Formula; Symmetry; Case; Theory; Remark; Result; lab value
Ti8Sb; R-3, no. 148; (2-1-13)-oriented surface; DFT-r2SCAN; -; work function 3.91 eV; -
Ac4Ir2Cl; R-3m; -; r2SCAN+D4; -; net moment 0.00 μB/atom; -
Sn2SeBr2; R-3m; -; DFT-HSE06; -; theoretical band gap 1.24 eV; -
ScAsTe; P4/nmm; -; r2SCAN+rVV10; -; "mean surface energy of the equilibrium shape 0.55 J/m²; share of the equilibrium shape on its main form of face 47 %; flatness of the equilibrium shape 2.05; elongation of the equilibrium shape 1; sphericity of the equilibrium shape 0.834; formation energy of a 5 nm particle -1.007 eV per atom"; -
Sr2Mn2O5; Pbam, no. 55; -; r2SCAN+U; -; "largest atomic moment 3.19 μB; magnetisation 0.00 T; lead of parallel spins over the best other order -44 meV per magnetic atom"; ordered moment = 3.44 μB (for Mn, at 20 K, by neutron diffraction, on a powder)
ordered Hg0.25Zn0.75O; Pmn2_1, no. 31; carbon interstitial defect; DFT-r2SCAN; -; "binding energy of one added C atom -2.51 eV; volume that one added C atom takes up 14.9 Å³; change of the cell's net moment with one C atom added 0.00 μB"; -
MnFe5Ge3; P-31m; -; DFT-r2SCAN; -; "density 8.10 g/cm³; energy above competing phases 106 meV/atom; cohesive energy 4.23 eV/atom; states at Fermi level 0.60 per eV per atom"; -
MgMoN2; P63/mmc; -; derived from HSE06, and from the study of doping limits (r2SCAN, against HSE06's band edges); -; span between the two doping limits 3.34 eV; -
CsTlO2; P6_3/mmc, no. 194; (11-21)-oriented surface; DFT-r2SCAN; -; surface energy 0.28 J/m2; -
Tm3Au3Sb4; I-43d, no. 220; -; DFT-HSE06; 4f levels left out; theoretical band gap 0.97 eV; -
Sr6MgHf(BO3)6; R-3, no. 148; -; G0W0 from r2SCAN; -; theoretical band gap by G0W0 7.93 eV; -
Sr2Ag2Sn; C2/c, no. 15; -; DFT-r2SCAN; -; volume 27.8 Å³/atom; -